Simulation summary

## silver oxide (Ag₂O₃) [Fdd2, #43], ε = +3% along [001], all other strain components zero
r²SCAN+D4+SOC results
computed minimum vertical band gap: 0.883 eV

## Sr₂OS [R3̄m, #166]
DD-RSH-CAM results
computed minimum vertical band gap: 4.749 eV

## Mg₂AsP₇ [P1, #1], (001) plane strained biaxially by +2%, remaining dimensions unchanged
PBEsol0+SOC results
computed minimum vertical band gap: 1.885 eV
strain energy per atom: 6.818 meV atom⁻¹
mean in-plane stress (negative in compression): 2.658 GPa

## gallium sulfide (GaS) [R3̄m, #166], shear strain of +2.25% between the [112̄0] and [0001] directions
rSCAN results
computed minimum vertical band gap: 2.135 eV
experiment: GaS (3-layer polytype, R-3m): band gap 2.55 eV (film, room-temperature photoluminescence)

## cesium gold magnesium telluride (CsAuMgTe₂) [Cmme, #67], (010) plane strained biaxially by +3%, remaining dimensions unchanged
HSE results
computed minimum vertical band gap: 3.306 eV
strain energy per atom: 6.398 meV atom⁻¹
mean in-plane stress (negative in compression): 0.857 GPa

## PbB₂SnO₆ [R3̄, #148]
HSE results
computed minimum vertical band gap: 5.526 eV

## InAl4PAs4 [R3m]
OFR2 results
computed minimum vertical band gap: 1.324 eV

## silver aluminum gallium oxide (Ag₃AlGa₂O₆) [C2/m, #12]
DD-r²SCANH results
computed minimum vertical band gap: 2.976 eV

## Zn₂MgS₂Te [Imm2, #44], uniaxial strain ∥ [100]: -2.4%
DD-r²SCANH results
computed minimum vertical band gap: 2.550 eV

## 3R-WS₂, shear strain of +6.75% between the [112̄0] and [0001] directions
DFT-LDA results
computed minimum vertical band gap: 1.898 eV
experiment: unstrained WS2 (3R, R3m): smallest direct gap 2.06 eV (77 K, A exciton transition energy, exciton binding not added)

## zinc indium aluminum oxide (Zn₂InAl₃O₈) [R3̄m, #166]
AM05 results
computed minimum vertical band gap: 3.028 eV

## HfSn2Se5Te [Cm], on the lattice of HfPt2Se5Te
HSE results
computed minimum vertical band gap: 0.762 eV

## CuPt-ordered AlGaAs₂, (0001) plane strained biaxially by +1.5%, remaining dimensions unchanged
HLE16 results
computed minimum vertical band gap: 0.947 eV

## magnesium mercury zinc selenide (Mg₂Hg₂ZnSe₅) [R3m, #160]
HSE results
computed minimum vertical band gap: 1.169 eV

## Ga3Al2N5 [I-4m2]
GGA-PBEsol results
computed minimum vertical band gap: 2.453 eV
experiment: Al0.4Ga0.6N (alloy, wurtzite, P63mc): band gap 4.22 eV (film, 295 K, optical transmission)

## calcium scandium oxide (Ca₂Sc₂O₅) [C2/m, #12]
revM06 results
computed minimum vertical band gap: 7.151 eV

## Ti₂HfS₅Se [P3m1, #156]
mBEEF results
remark: doubtful: the gap is so narrow that the bands may be crossed or inverted
computed minimum vertical band gap: 0.269 eV

## scandium niobium oxide (ScNbO₄) [C2/m, #12]
M11-L results
computed minimum vertical band gap: 4.180 eV
experiment: ScNbO4 (monoclinic wolframite-type, P2/c): band gap 4.8 eV (powder, UV-vis diffuse reflectance)

## potassium mercury bismuth fluoride (KHgBiF₆) [P6̄, #174]
HSE results
computed minimum vertical band gap: 5.136 eV

## magnesium cadmium zinc selenide (MgCd₂ZnSe₄) [Amm2, #38]
r²SCAN results
computed minimum vertical band gap: 1.568 eV

## B₂PSb [R3m, #160], ε = +1.5% along [0001], all other strain components zero
HSE results
computed minimum vertical band gap: 1.749 eV

## Ca3Cu2Zn2P4 [P-3m1]
r²SCAN results
computed minimum vertical band gap: 0.596 eV

## TiSiC₂ [P4̄m2, #115], uniaxial strain ∥ [001]: -1%
HSE results
computed minimum vertical band gap: 1.113 eV

## As₂OSeS [P1, #1], (010) plane strained biaxially by -2.4%, remaining dimensions unchanged
r²SCAN+D3(BJ) results
computed minimum vertical band gap: 1.023 eV